Simulation summary

rev-vdW-DF2 predicts that InB3N4 (space group Imm2) (at 3 GPa) has a mean atomic volume of 10.1 Å³ per atom. MACE-MPA-0 (machine-learned potential) gives Sr2LaRuO6 (space group R-3) (remark: not the ground state) a mean atomic volume of 15.1 Å³ per atom. GGA-PBEsol predicts that TaWRu2 (space group Pmmm) (at 10 GPa) has a D(E) averaged from about 0.2 eV below to about 0.2 eV above E_F of 1.007 states/eV per atom and an avg. Fermi velocity v_F of 4.431 10⁵ m/s. GGA-PBE gives a 2D sheet of SnZrBi2Br2 a work function Φ of 4.35 eV. GFN1-xTB (tight binding) predicts that WMoSe4 (space group P-6m2) (+0.8% biaxial strain in the (0001) plane) (remark: doubtful: it relaxed to a cell whose proportions differ from the given one's by over 8%) has a ΔE vs. the undeformed cell of 1.358 meV/atom and a mean in-plane stress σ_∥ (positive = tensile) of 1.377 GPa. LDA predicts that TiCoGe (space group P-62m) (remark: doubtful: it includes the strain energy of another functional's geometry) has a formation energy per atom of -0.70 eV/atom. GGA-PBEsol predicts that LiFe6Ge4 (space group R-3m) (+1.5% (0001) biaxial strain) has a mean atomic volume of 12.6 Å³ per atom. Measurements on unstrained LiFe6Ge4 (R-3m) find a volume of 13.13 Å³/atom (diffraction). LDA gives L11 NiCu (space group R-3m) (+2% biaxial strain in the (0001) plane) (remark: doubtful) a D(E) averaged from about 0.2 eV below to about 0.2 eV above E_F of 0.884 states/eV per atom. PET-OMat-S (machine-learned potential) gives KLaTi2O6 (space group P4/mmm) (-2.4% (001) biaxial strain) a mean atomic volume of 11.9 Å³ per atom. GGA-PBEsol gives ZrTiN2 (space group R-3m) (under uniaxial strain of -1.2% in the [11-20] direction) a D(E) averaged from about 0.2 eV below to about 0.2 eV above E_F of 0.393 states/eV per atom. MACE-MPA-0+D3(BJ) (machine-learned potential) gives Ga2TeSe (space group P-3m1) (+2% biaxial strain in the (0001) plane) a mean atomic volume of 27.8 Å³ per atom. PET-OMat-S (machine-learned potential) predicts that ZrScAuGa (space group F-43m) has an arithmetic mean of the Voigt and Reuss shear moduli of 18.26 GPa, a Young's modulus (Voigt–Reuss–Hill average) of 51.62 GPa, a C11 of 105.0 GPa, a C12 of 97.13 GPa, a C44 of 43.82 GPa and a Hill-averaged Poisson ratio of 0.414. rev-vdW-DF2 predicts that galena (PbS) (space group Fm-3m) has a calculated density of 7.456 g/cm³, an average nearest-neighbor distance of 2.987 Å, a unit cell dimension a of 5.974 Å and a mean Pb-site bond distance (CN = 3) of 2.987 Å. Experimentally, it has a density of 7.61 g/cm³ (cubic) and a = 5.936 Å (halite, 298 K). HSE predicts that FeSbI (space group Pmn21) has a calculated smallest valence-to-conduction band gap at the same k-point of 1.241 eV. LDA predicts that ZrI4 (space group P2/c) (under uniaxial strain of -2.4% in the [100] direction) has a mean atomic volume of 37.9 Å³ per atom. GGA-PBEsol predicts that Hf6CN5 (space group C2/m) (under uniaxial strain of -0.8% in the [100] direction) has a D(E) averaged from about 0.4 eV below to about 0.4 eV above E_F of 0.255 states/eV per atom. PBE+D3(BJ) gives ZnCd3Se4 (space group I-42m) (under uniaxial strain of -1.6% in the [110] direction) (remark: without LO-TO splitting) a highest-frequency Γ mode without LO–TO splitting of 197 cm^-1. PET-OMat-S (machine-learned potential) predicts that Cu3CTe (space group Amm2) (remark: doubtful) has a lowest zone-centre optic mode frequency (negative when imaginary) of -65.58 cm^-1. r²SCAN gives a sheet of CoNiBr4 a CBM depth below vacuum of 5.13 eV. GGA-PBEsol gives B12GeC2 (space group Cm) (+2.4% strain along the [001] axis, no transverse cell relaxation) (remark: doubtful) an electron effective mass m* of 0.42 mₑ. rev-vdW-DF2 gives Ge2SbGaTe5 (space group P3m1) (-1.5% (0001) biaxial strain) a relative change in the (0001) interplanar spacing of 1.634 %. GGA-PBEsol gives IrCoGe (space group P63/mmc) a formation energy per atom of -0.14 eV/atom. LDA predicts that Hf2VCN2 (space group P3m1) has a calculated VBM–CBM gap of 0.00 eV. LDA predicts that TiCrN2 (space group P-6m2) has a D(E) averaged from about 0.2 eV below to about 0.2 eV above E_F of 0.505 states/eV per atom and an avg. Fermi velocity v_F of 2.465 10⁵ m/s. GGA-PBEsol predicts that KLaSn2O6 (space group P4/mmm) (+3% uniaxial strain along [001]) has an average strain perpendicular to the loading direction of -0.728 %. GGA-PBE predicts that BaSrTi2O6 (space group I4mm) has a calculated density of 5.373 g/cm³ and an average nearest-neighbor distance of 2.076 Å. r2SCAN+rVV10 predicts that PtCrO2 (space group R-3m) (remark: not the ground state) has a magnetic moment of 0.73 μB per atom. GGA-PBE gives HfW3Si3Ge (space group Pm) a mean W-site bond distance (CN = 7) of 2.619 Å. GGA-PBEsol predicts that BaAs2 (space group P6/mmm) (in the BaSi2 lattice) has an average nearest-neighbor distance of 2.729 Å and a mean As-site bond distance (CN = 3) of 2.370 Å. WC predicts that Y2ScGaN4 (space group R-3m) has an orientationally averaged effective hole mass (harmonic average) of 0.549 mₑ. GGA-PBEsol gives MnSnTa2O8 (space group C2/m) an electron effective mass m* of 0.73 mₑ. r²SCAN gives InGa2BN4 (space group P3m1) (at 4 GPa) a mean atomic volume of 10.8 Å³ per atom.